Calculated properties

| formula | space group | case | method | remark | result | measured |
|---|---|---|---|---|---|---|
| SrSnSe3 | #194 | - | MACE-MPA-0 (machine-learned potential) | - | lowest optical phonon frequency at Γ (imaginary shown as negative) -69.33 cm^-1 | - |
| KCr3O8 | C2/m | -1% uniaxial strain along [001] | DFT-PBE | - | net magnetization 0.25 μ_B/atom | - |
| aluminium nitride | - | +2.4% uniaxial strain along [11-20] | GW (G0W0 from PBE) | - | calculated band gap Eg 5.30 eV | unstrained AlN (2H, P63mc): band gap = 6.2 eV (direct) |
| Sc2CH2 | #119 | - | DFT (LDA) | - | calculated band gap Eg 0.80 eV | - |
| Zr3O | #182 | -1.5% uniaxial strain along [11-20] | DFT-r2SCAN | - | calculated band gap Eg 0.00 eV | - |
| hexagonal hafnium diboride | - | +1.5% uniaxial strain along [0001] | PET-OMat-S (machine-learned potential) | without LO-TO splitting | top zone-centre optical mode 801 cm^-1 | - |
| Sc2H3P3O9 | P63/m | +1.5% biaxial strain in the (0001) plane | DFT-r2SCAN | - | atomic volume 14.2 A^3/atom | unstrained Sc2H3P3O9 (P63/m): volume = 13.52 Å³/atom (293 K, diffraction) |
| Mn6RuPdN2 | #123 | +0.75% biaxial strain in the (001) plane | DFT-PBE | doubtful | calculated band gap Eg 0.00 eV | - |
| NbMoN2 | #164 | - | DFT (LDA) | - | formation enthalpy -1.06 eV atom⁻¹ | - |
| NiCu4 | #166 | +2.4% shear strain between [1-100] and [0001] | DFT-PBEsol | - | ⟨dNN⟩ 2.477 Å; smallest first-neighbour distance of nickel 2.466 Å; distance from nickel to the furthest atom in its first coordination sphere 2.501 Å | - |
| RuCo11 | #25 | -1% biaxial strain in the (001) plane | DFT-PBE | - | DOS within ~0.4 eV of EF 1.090 states/eV per atom; spin polarization near EF -34.14 %; maximum site-projected spin moment 1.708 μ_B; strain energy per atom 2.704 meV per atom; mean in-plane normal stress in the tension-positive convention -3.944 GPa | - |
| ordered Cd0.2Zn0.8S | #119 | +1% biaxial strain in the (110) plane | DFT-PBE | - | a 3.901 Å; lattice parameter c 28.17 Å; theoretical density 4.140 g/cm^3; ⟨dNN⟩ 2.389 Å; smallest first-neighbour distance of cadmium 2.549 Å; distance from cadmium to the furthest atom in its first coordination sphere 2.549 Å | - |
| polar orthorhombic zirconium oxide | - | +1.2% uniaxial strain along [001] | PET-OMAD-S (machine-learned potential) | - | atomic volume 11.3 A^3/atom | unstrained ZrO2 (Pca21): volume = 11.28 Å³/atom (diffraction) |
| thallium metal | #194 | at 1.5 GPa | DFT-PBE | doubtful: the k-mesh, or the interpolation on it, may be too coarse | a 3.548 Å; lattice parameter c 5.437 Å; ⟨dNN⟩ 3.404 Å; smallest first-neighbour distance of thallium 3.404 Å; distance from thallium to the furthest atom in its first coordination sphere 3.548 Å | Tl (hcp, P63/mmc) at ambient pressure: a = 3.46, c = 5.52 Å (298 K) |
| TiWTaC3 | #156 | -1% biaxial strain in the (0001) plane | PET-MAD-S 1.6 (machine-learned potential) | - | atomic volume 10.4 A^3/atom | - |
| HfSnTe4 | - | sheet | DFT-PBEsol | doubtful | DOS within ~0.2 eV of EF 0.321 states/eV per atom | - |
| vacancy-ordered double perovskite rubidium hexachlorotellurate(IV) | - | - | GW (G0W0 from PBE) | - | calculated band gap Eg 4.36 eV | optical gap = 2.38 eV (300 K, diffuse reflectance) |
| rutile stannic oxide | - | -0.8% uniaxial strain along [001] | PBE+D3(BJ) | - | atomic volume 12.4 A^3/atom | unstrained SnO2 (P42/mnm): volume = 11.92 Å³/atom (diffraction) |
| HfRh3 | Pm-3m | -2.4% biaxial strain in the (001) plane | AM05 | - | atomic volume 14.3 A^3/atom | unstrained HfRh3 (Pm-3m): volume = 14.96 Å³/atom (diffraction) |
| Sr2RuSnO6 | #225 | - | DFT-PBE | - | atomic volume 13.2 A^3/atom | - |
| ZrCr3N4 | Cmmm | - | DFT-PBEsol | - | maximum site-projected spin moment 2.478 μ_B | - |
| scandium orthotantalate | #115 | - | DFT-PBE | - | calculated lowest direct band-gap energy E_dir 2.823 eV | - |
| Sc2PbSnO6 | #146 | - | MACE-MPA-0 (machine-learned potential) | - | C44 50.73 GPa; νH 0.325; longitudinal wave velocity of the polycrystalline aggregate 5.789 km s⁻¹; isotropic aggregate VS 2.951 km s⁻¹; Debye characteristic temperature from elastic data 413.6 K | - |
| platinum monogermanide | #216 | - | DFT-PBEsol | - | theoretical density 10.40 g/cm^3; ⟨dNN⟩ 2.403 Å; a 5.549 Å; shortest Pt nearest-neighbor distance 2.403 Å | - |
| Sc2Ti2O7 | C2/m | - | DFT-r2SCAN | - | calculated band gap Eg 4.16 eV | - |
| ordered W0.5Mo0.5STe | #187 | - | PBE+D3(BJ) | - | formation enthalpy -0.48 eV atom⁻¹ | - |
| YInTe2Cl2 | - | sheet | revPBE | doubtful | conduction band minimum below the vacuum level 3.82 eV | - |
| ordered YIn0.5Ga0.5Se3 | #187 | - | MACE-MPA-0+D3(BJ) (machine-learned potential) | - | C44 23.78 GPa | - |
| ordered Sc0.25Al0.25Ga0.5N | #6 | - | DFT-PBE | - | atomic volume 12.2 A^3/atom | - |
| MnCoNi2 | Pmmm | -3% uniaxial strain along [100] | DFT-PBEsol | - | distance from cobalt to the furthest atom in its first coordination sphere 2.464 Å; ⟨ε⊥⟩ 0.702 % | - |
| cubic perovskite strontium tin oxide | - | - | rigid-ion Morse (force field) | - | bulk modulus B0 155 GPa | - |
| Hf2VN3 | #164 | -1.2% biaxial strain in the (11-20) plane | DFT-PBEsol | - | atomic volume 10.3 A^3/atom | - |